We ran PBE on Mn₂ZrTiO₆ [#146] (remark: doubtful: it includes the strain energy of another functional's geometry) and found that its ΔEf is -2.51 eV per atom.

We ran SCAN on TaCrN2 [P3m1] and found that its N(E) within ~0.2 eV of EF is 0.382 states/eV per atom, its average band velocity magnitude at EF is 3.987 10⁵ m/s, its spin polarization near the Fermi level is 3.78 % and its maximum atom-resolved spin moment is 2.141 Bohr magnetons.

When wurtzite magnesium telluride (-3% biaxial strain in the (0001) plane) is calculated with LDA, the strain energy is 12.03 meV atom⁻¹ and the avg. in-plane stress (+ = tension) is -1.999 GPa.

When Pb₈S₂Se₃Te₃ [#25] (-1% uniaxial strain along [001]) is calculated with HSE06@PBE, the calculated Eg^dir is 0.780 eV.

When CdI2-type iron(II) bromide [#164] (-2% uniaxial strain along [11-20]) is calculated with LDA, the net magnetization is 1.33 Bohr magnetons per atom. Experiment gives unstrained FeBr2 (P-3m1) a saturation moment per atom of 1.416 μB (in a saturating field, 4.2 K, magnetization above the metamagnetic transition at 3.15 T).

We ran r2SCAN on Al2TeSe [R3m] and found that its effective mass of electrons is 0.37 m0.

We ran MACE-MPA-0 (machine-learned potential) on SnSiO₄ [#5] (-0.75% uniaxial strain along [010]) and found that its atomic volume is 18.7 Å3/atom.

When PbO (lead(II) oxide) [#129] (on the lattice of SnO) is calculated with r2SCAN+rVV10 (remark: without LO-TO splitting), the highest optical phonon frequency at Γ is 504 cm^-1.

When Zn₅SSe₂Te₂ [#160] (-1.2% uniaxial strain along [11-20]) is calculated with PBE (remark: doubtful: the differences between the cells may be largely numerical noise or rounding), the direction-averaged hole mass mh (harmonic mean) is 0.193 m0.

When SnCl₃ [#162] is calculated with rSCAN (remark: doubtful: it includes the strain energy of another functional's geometry), the ΔEf is -0.96 eV per atom.

We ran PBEsol on a nanosheet of ReMoSe₄ and found that its N(E) within ~0.2 eV of EF is 0.427 states/eV per atom.

When Ba₂PbSn₃O₉ [#123] (at 7.5 GPa) is calculated with r2SCAN, the (V − V0)/V0 is -4.087 %.

We ran HSE06 on marcasite-type FeP2 [Pnnm] (+1.5% biaxial strain in the (001) plane) and found that its calculated band gap Eg is 1.69 eV. In the lab, unstrained FeP2 (C18, Pnnm) shows a band gap of 0.4 eV.

When GeSi₇C₈ [#160] is calculated with r2SCAN+rVV10, the direction-averaged hole mass mh (harmonic mean) is 0.593 m0.

We ran PBEsol on zinc-blende germanium carbide [#216] (+1% biaxial strain in the (001) plane) and found that its effective mass of electrons is 0.32 m0.

We ran PBE on 2H-gallium antimonide (remark: doubtful: the gap is so narrow that the bands may be crossed or inverted) and found that its calculated band gap Eg is 0.07 eV. Experiment gives GaSb (P63mc) a band gap of 0.84 eV (nanostructure, monochromated valence EELS onset).

When Ni₈As₆BiSb [#42] (+3% uniaxial strain along [001], other dimensions held) is calculated with PBE, the average nearest-neighbor distance ⟨dNN⟩ is 2.479 angstrom, the shortest Sb nearest-neighbour distance is 2.578 angstrom and the maximum distance from Sb to its first-shell neighbors is 2.605 angstrom.

We ran SevenNet-l3i5 (machine-learned potential) on ZrWMo₂N₄ [#164] (-1% biaxial strain in the (11-20) plane) and found that its strain energy is 3.111 meV atom⁻¹ and its avg. in-plane stress (+ = tension) is -4.537 GPa.

We ran PBE on Na₃LiS₄ [#187] (-3% uniaxial strain along [0001]) and found that its atomic volume is 20.9 Å3/atom.

When CsAuSe [Cmcm] is calculated with PBEsol (remark: without LO-TO splitting), the highest optical phonon frequency at Γ is 234 cm^-1.

We ran PW91 on a nanosheet of InS (indium monosulfide) (-0.5% biaxial strain in its plane) and found that its ionization potential (IP) is 5.78 eV.

We ran GW (G0W0@LDA) on rock-salt lead selenide and found that its calculated band gap Eg is 0.52 eV. When PbSe (Fm-3m) is measured, the band gap is 0.28 eV (cubic, direct).

When ScAgCl4 [P2/m] is calculated with PET-OMat-S+D3(BJ) (machine-learned potential), the atomic volume is 24.6 Å3/atom.

When ZrSnS₄ [#115] (at 4 GPa) is calculated with PBE (remark: doubtful), the N(E) within ~0.2 eV of EF is 0.093 states/eV per atom.